Simulation summary

SCAN predicts that CsSbF4 (C2) (remark: doubtful: it includes the strain energy of another functional's geometry) has a formation energy from the elements of -2.7 eV/atom.
PBEsol gives intermetallic ZnSnBi2 (Pmmn) (under uniaxial strain of -2% in the [001] direction) a calculated bandgap energy of 0.0 eV.
SevenNet-0 (machine-learned potential) gives the lead hafnium niobium oxide Pb2HfNbO6 (I4mm) a lowest zone-center optical phonon frequency (negative if imaginary) of -34.92 1/cm.
r²SCAN predicts that HMnOI (Pmc21) has an electron band mass of 0.34 m0.
PBEsol gives Y2HfTiZn12 (P-6m2) an electronic DOS in a window of about ±0.4 eV centered on the Fermi energy of 0.461 states/eV per atom.
rVV10 gives C14H16Cl2N2O6 (P-1) (biaxially strained by +2.4% in the (100) plane) an average volume per atom of 10 Å3/atom. Experiment gives unstrained C14H16Cl2N2O6 (P-1) a volume of 9.91 Å³/atom (180 K, diffraction).
rMGGAC gives intermetallic NiPdIn2 (Pmmm) (Pmmm-ordered) an electronic DOS in a window of about ±0.4 eV centered on the Fermi energy of 0.373 states/eV per atom.
SevenNet-l3i5 (machine-learned potential) gives intermetallic Hf2MnPt9 (P4/mmm) an average volume per atom of 16 Å3/atom.
PET-MAD-S 1.6+D3(BJ) (machine-learned potential) gives CdSb2S4 (R-3m) an average volume per atom of 23 Å3/atom.
LDA predicts that Sn2Ge5Te7 (R-3m) (remark: doubtful: it includes the strain energy of another functional's geometry) has a formation energy from the elements of -0.1 eV/atom.
rVV10 gives PbHg3STe3 (R3m) (remark: doubtful: it includes the strain energy of another functional's geometry) a formation energy from the elements of -0.1 eV/atom.
r²SCAN+D3(BJ) predicts that C6H16O4P2 (P-1) (under 4 GPa) has an average volume per atom of 7 Å3/atom. Experiment gives C6H16O4P2 (P-1) at ambient pressure a volume of 9.21 Å³/atom (294 K, diffraction).
PET-OMAD-S (machine-learned potential) predicts that the strontium molybdenum oxide SrMoO4 (I41/amd) has an average volume per atom of 17 Å3/atom. As measured, SrMoO4 (I41/a) has a volume of 14.59 Å³/atom (diffraction).
optB88-vdW predicts that the copper bismuth sulfide CuBi2S4 (C2/m) (remark: doubtful: it includes the strain energy of another functional's geometry) has a formation energy from the elements of -0.4 eV/atom.
r²SCAN gives BaSrZrTiO6 (F-43m) an electron band mass of 0.65 m0.
PBEsol gives intermetallic Co2IrPd (P21/m) a lowest zone-center optical phonon frequency (negative if imaginary) of 70.40 1/cm.
r²SCAN+SOC predicts that the magnesium lanthanum molybdenum oxide MgLa2MoO6 (R-3) has a net magnetic moment μ of 0.2 μ_B/atom.
LDA gives the indium antimonide InSb (Cmcm) (biaxially strained by +2% in the (100) plane) (remark: doubtful) a total energy per atom referenced to zero strain of 7.324 meV atom⁻¹.
LDA gives SiH8 (I-4m2) (under 1 GPa) an electron band mass of 0.53 m0.
OFR2 gives Ru3Co2Al5 (R-3m) (at 3 GPa) an electronic DOS in a window of about ±0.2 eV centered on the Fermi energy of 0.618 states/eV per atom.
HISS predicts that the hafnium zirconium nickel phosphide Hf2ZrNi4P4 (I-42m) has a calculated bandgap energy of 0.0 eV.
PET-MAD-S 1.6 (machine-learned potential) gives the sodium cadmium fluoride NaCdF3 (R3c) a GH of 20.77 GPa, a Young's modulus (Voigt–Reuss–Hill average) of 55.48 GPa, an elastic tensor component C11 of 88.00 GPa, an elastic tensor component C12 of 49.91 GPa, an elastic tensor component C13 of 42.43 GPa and an elastic tensor component C33 of 67.51 GPa.
r²SCAN predicts that ordered Ga0.5Al0.5Bi (Pmm2) (biaxially strained by +1.5% in the (001) plane) has a first-shell Ga bond distance (max.) of 2.769 Å and an out-of-plane strain normal to (001) of -1.460 %.
PBEsol gives intermetallic WCo5 (Cmmm) (biaxially strained by +1.2% in the (001) plane) an average volume per atom of 11 Å3/atom.
PBEsol+SOC predicts that intermetallic Ti3Co4 (I4/mmm) has an electronic DOS in a window of about ±0.2 eV centered on the Fermi energy of 1.250 states/eV per atom, a maximum local spin moment of 1.395 μB and a maximum absolute local orbital moment of 0.068 μB.
GLLB-SC gives NaLiGeTeO6 (R3) a calculated minimum direct band gap of 6.329 eV.
r²SCAN predicts that Rb2HCl (P4/mmm) has an elastic tensor component C13 of 4.62 GPa, an elastic tensor component C33 of 35.92 GPa, an elastic tensor component C44 of 5.38 GPa, a Poisson's ratio (Voigt–Reuss–Hill average) of 0.264, a longitudinal acoustic velocity (polycrystalline average) of 3.183 km/s and a shear sound speed (polycrystalline) of 1.801 km/s.
r²SCAN predicts that intermetallic V2Ir3Zn (P4/mmm) (under 4.5 GPa) has an average volume per atom of 14 Å3/atom.
PET-OMat-S (machine-learned potential) gives intermetallic Ba2MgBi2 (Cmc21) a lowest zone-center optical phonon frequency (negative if imaginary) of 39.38 1/cm.
PBEsol predicts that the hafnium zirconium titanium silicide Hf2ZrTiSi4 (Pm) (under uniaxial strain of -4.5% in the [100] direction) has an average volume per atom of 16 Å3/atom.
PET-OMat-S (machine-learned potential) predicts that the cobalt silicide Co5Si (P-62m) has an elastic tensor component C44 of 75.19 GPa, a Poisson's ratio (Voigt–Reuss–Hill average) of 0.300, a longitudinal acoustic velocity (polycrystalline average) of 6.037 km/s, a shear sound speed (polycrystalline) of 3.224 km/s and a θD from elastic constants of 486.0 K.
r²SCAN gives intermetallic Ni3Au2CuSn2 (Pm) (under uniaxial strain of -1.2% in the [100] direction) a first-shell Cu bond distance (max.) of 2.992 Å and a strain averaged over the two transverse directions of 0.461 %.